First-principles data

Formula & Symmetry & System & Functional & Remark & Result & measured \\
\hline
Ti$_{2}$PbBiO$_{6}$ & R3 & - & DFT-LDA & doubtful: it includes the strain energy of another functional's geometry & formation energy -2.5 eV/atom & - \\
cotunnite-type thorium disulfide & - & (001) face, film thickness 8.6 Å & DFT (PBEsol) & - & avg. NN distance r$_{NN}$ 2.759 Å; slab thickness between the outermost nuclei 8.560 Å; shortest nearest-neighbor distance 2.758 Å & - \\
Ga$_{2}$Al$_{3}$As$_{4}$Sb & R3m & - & DFT (r2SCAN) & doubtful: it includes the strain energy of another functional's geometry & formation energy -0.5 eV/atom & - \\
Pt$_{2}$Pd$_{2}$GeSi$_{3}$ & Pm & with -1.6% equibiaxial strain parallel to (001) in the ordered crystal's frame & BLYP & - & average DOS within approximately ±0.4 eV of the Fermi level 0.281 states/eV per atom & - \\
NaCl-type scandium bismuthide & - & (001) face, film thickness 12.0 Å & DFT (PBE) & - & electron work function 4.2 eV & - \\
HfVSi4 & Amm2 & - & DFT (PBE) & - & average DOS within approximately ±0.2 eV of the Fermi level 0.608 states/eV per atom & - \\
L10 CoPt & - & (110) face, film thickness 9.5 Å & DFT (r2SCAN) & - & net magnetization 1.3 μ_B/atom & - \\
HfZr2GeO8 & Pm & Sc substituting for Zr (site 1 of 2), 1 in 4 & DFT (PBE) & doubtful: it includes the strain energy of another functional's geometry & substitution energy 2.5 eV & - \\
2H-barium manganite & P6$_{3}$/mmc & - & hybrid DFT (HSE06) & - & net magnetization 0.6 μ_B/atom & - \\
awaruite (Ni$_{3}$Fe) & - & (111) face, film thickness 10.2 Å & EAM (force field) & - & surface energy per unit area 1.7 J/m^2 & - \\
Ga$_{4}$AlSb$_{5}$ & R3m & (11$\bar{2}$0) face, film thickness 4.3 Å & DFT (PBEsol) & - & avg. NN distance r$_{NN}$ 2.608 Å; slab thickness between the outermost nuclei 2.800 Å; shortest nearest-neighbor distance 2.602 Å & - \\
Ga$_{2}$AlAs$_{3}$ & P3m1 & - & DFT (PBEsol) & - & unit-cell parameter a 4.025 Å; lattice constant c 9.837 Å & - \\
Na$_{2}$TaVO$_{6}$ & R3 & - & DFT-LDA & - & electron band mass 1.44 m_e & - \\
CoFe & P$\bar{6}$m2 & - & EAM (force field) & - & cell volume per atom 11 Å³ per atom & CoFe (Pm-3m): volume = 11.66 Å³/atom (diffraction) \\
Ag (silver) & Fm$\bar{3}$m & (001) face, film thickness 14.2 Å & DFT (PBE) & - & average DOS within approximately ±0.2 eV of the Fermi level 0.241 states/eV per atom & - \\
stannite Cu2CdGeSe4 & I-42m & (100) surface, 8.6 Å film & DFT (PBE) & - & calculated E$_{g}$ (direct) 0.729 eV & bulk Cu2CdGeSe4 (I-42m): band gap = 1.29 eV (300 K) \\
L12 PdAu$_{3}$ & Pm$\bar{3}$m & - & DFT (r2SCAN) & - & average DOS within approximately ±0.4 eV of the Fermi level 0.342 states/eV per atom; mixing enthalpy (reference states: Pd and Au, both in space group Fm$\bar{3}$m) -87.61 meV per atom & - \\
ZrSSe & P$\bar{3}$m1 & - & DFT (PBE) & doubtful & average DOS within approximately ±0.2 eV of the Fermi level 0.235 states/eV per atom & - \\
InAlAsSb & R3m & Vac$_{\mathrm{Al}}^{×}$ center, 28-site supercell, all Δμ = 0 relative to the elemental phases & DFT (PBEsol) & - & E$_{form}$ 1.0 eV & - \\
HfTiO$_{4}$ (hafnium titanate) & Pmma & - & MACE-MPA-0 (machine-learned potential) & - & cell volume per atom 13 Å³ per atom & - \\
face-centered cubic aluminum & - & (001) face, film thickness 16.1 Å & DFT (PBE) & - & electron work function 4.3 eV & work function = 4.41 eV (fcc, (001) face) \\
Sc$_{2}$InN$_{3}$ & I4/mmm & Si$_{\mathrm{N}}$ center (next to 4 In and 2 Sc), 1/15 substitution & DFT (PBEsol) & doubtful & net magnetic moment of the simulation cell (spin only) 0.991 μ_B & - \\
TiPtNiAl$_{3}$ & Amm2 & (010) face, film thickness 3.9 Å & PET-OMat-S (machine-learned potential) & - & surface energy per unit area 1.5 J/m^2 & - \\
Ta$_{2}$Si (ditantalum silicide) & I4/mcm & (101) face, film thickness 9.7 Å & PET-OMat-S (machine-learned potential) & - & surface energy per unit area 2.5 J/m^2 & - \\
Ni$_{4}$Al$_{3}$Sn & Im$\bar{3}$m & Vac$_{\mathrm{Sn}}^{×}$ center, 32-atom simulation cell & DFT (r2SCAN) & - & average DOS within approximately ±0.4 eV of the Fermi level 0.445 states/eV per atom & - \\
Na$_{2}$LiGa$_{3}$S$_{3}$Se$_{3}$ & P31m & (10$\bar{1}$0) face, film thickness 11.1 Å & PBE+D3(BJ) & doubtful: the cells may differ in a second way, such as a distortion that only some of them made, so their differences needn't come from the stated change & ionization potential (IP) 6.1 eV & - \\
CrNiTe2 & Imm2 & (010) surface, 17.1 Å film & SevenNet-l3i5 (machine-learned potential) & - & surface energy per unit area 0.7 J/m^2 & - \\
Mg$_{4}$P$_{2}$Se & P4/mmm & - & DFT (PBEsol) & - & average DOS within approximately ±0.4 eV of the Fermi level 0.393 states/eV per atom & - \\
chalcopyrite magnesium silicon nitride & I$\bar{4}$2d & - & DFT-LDA & doubtful: it includes the strain energy of another functional's geometry & formation energy -1.6 eV/atom & - \\
SnSiO$_{4}$ & Cmmm & (010) face, film thickness 13.0 Å & DFT (PBE) & - & electron affinity (EA) 5.9 eV & - \\
Ga2AlSbAs2 & Imm2 & (010) surface, 18.8 Å film & DFT (PBE) & - & ionization potential (IP) 4.7 eV & - \\
CuZnSTe & R3m & (11-20) surface, 3.8 Å film & DFT (PBEsol) & - & surface energy per unit area 0.4 J/m^2 & - \\